Computed values

* TaBGe₂ in P3m1: DFT (LDA) E_f 0.28 eV/atom
* Nb2SnO6 in P-3m1: DFT-PBEsol E_f -2.29 eV/atom
* Ge₂SbAuTe₅ in P3m1, (0001)-plane biaxial strain: +1%: rev-vdW-DF2 near-Fermi-level density of states (DOS, window half-width ≈ 0.2 eV) 0.605 states/eV per atom, strain energy per atom 1.224 meV per atom
* α-Sn in Fd3̄m: DFT (LDA) atomic volume 33.6 Å³ per atom; vs measured: volume = 34.19 Å³/atom (diffraction)
* AgTiAl₂ in P6̄m2: PET-OMat-S (machine-learned potential) E_f -0.21 eV/atom
* SnO in Pmn21, -3% biaxial strain in the (010) plane: r²SCAN+rVV10 electron effective mass m* 0.31 m0
* 2H-Ag: PET-OMAD-S (machine-learned potential) bulk elastic modulus 115 GPa; vs measured: Ag (Fm-3m): bulk modulus = 100.7 GPa (298 K, isothermal)
* Sr₂ZrRuO₆ in P4/mmm: DFT-r2SCAN (remark: not the ground state) net magnetization 0.21 μ_B/atom